Simulation summary

ZrTaN2 (P-6m2) was studied in DFT (PBE), where its bulk modulus equals 287 GPa.
In experiments on LiCl (Fm-3m), the electronic permittivity is 2.79 and the refractive index is 1.662 (at 589.3 nm, immersion method). Within r2SCAN meta-GGA, rock-salt lithium chloride is found to have a mean electronic relative permittivity of 2.827, a long-wavelength refractive index (mean over directions) of 1.681 and a birefringence (extraordinary less ordinary index) of 0.000.
Within r2SCAN meta-GGA, Be$_{2}$F$_{6}$Zn (C222) (biaxial ε$_{∥}$ = +2.4%, (001) plane) is found to have a volume of 15.0 Å³ per atom.
vanadium dioxide (VO$_{2}$) (Fm$\bar{3}$m) (external pressure of 6 GPa) was studied in DFT-LDA, where its net moment equals 0.33 μB per atom.
Within r2SCAN meta-GGA, CaMg2As2 (P-3m1) (+1.6% biaxial strain in the (0001) plane) is found to have an energy relative to the unstrained cell of 4.749 meV/atom and a mean in-plane stress, positive in tension of 2.024 GPa.
Within PET-OMat-S (machine-learned potential), As$_{2}$Se$_{3}$V$_{3}$ (P$\bar{6}$2m) (remark: not the ground state) is found to have an elastic constant C44 of 10.59 GPa.
Within DFT (PBE), vanadium pentoxide (V$_{2}$O$_{5}$) (C2/m) (with the lattice vectors of Ta$_{2}$O$_{5}$) is found to have a mean distance to the nearest neighbour of 1.714 Å and a mean distance from the V site to its 5 nearest neighbours of 1.925 Å.
Measurements on TlI (Cmcm) find a band gap of 2.8 eV. Within HSE06@PBE, TlI (F-43m) is found to have a calculated smallest direct gap of 3.480 eV.
Se$_{2}$Sn$_{3}$Te (I4/mmm) was studied in DFT (PBEsol), where its volume equals 27.9 Å³ per atom.
Measurements on CuPd (Pm-3m) find a volume of 13.34 Å³/atom (diffraction). B2 CuPd (Pm-3m) was studied in DFT (PBEsol), where its volume equals 13.0 Å³ per atom.
Within HSE06@PBE, Al$_{2}$As$_{3}$Ga$_{4}$P$_{3}$ (Cm) (+3% axial strain along [010] at fixed cross-section) is found to have a calculated band gap of 1.40 eV.
As measured, Zn0.6Mg0.4O (alloy, wurtzite, P63mc) has an optical gap of 4.35 eV (film, 298 K, direct-gap plot, excitonic edge, barrier layer, optical transmittance). Mg$_{2}$O$_{5}$Zn$_{3}$ (Imm2) (-2.25% biaxial strain in (001), no Poisson relaxation) was studied in DFT-LDA, where its calculated band gap equals 1.88 eV.
AlN$_{4}$Sc$_{2}$Y (R$\bar{3}$m) was studied in r2SCAN meta-GGA, where its elastic Debye temperature equals 774.6 K.
O$_{5}$SnW (Pm) (+1% biaxial strain in (001), no Poisson relaxation) was studied in DFT (PBE), where its hole mass (harmonic mean over directions) equals 2.166 m_e.
Within DFT (PBE), a sheet of Ga$_{2}$SeTe (-1% uniaxial strain along the shortest lattice vector) (remark: doubtful) is found to have an electron affinity of 4.30 eV.
When Mg (P63/mmc) is measured, the volume is 23.79 Å³/atom (diffraction). hcp magnesium was studied in LAK, where its volume equals 22.3 Å³ per atom.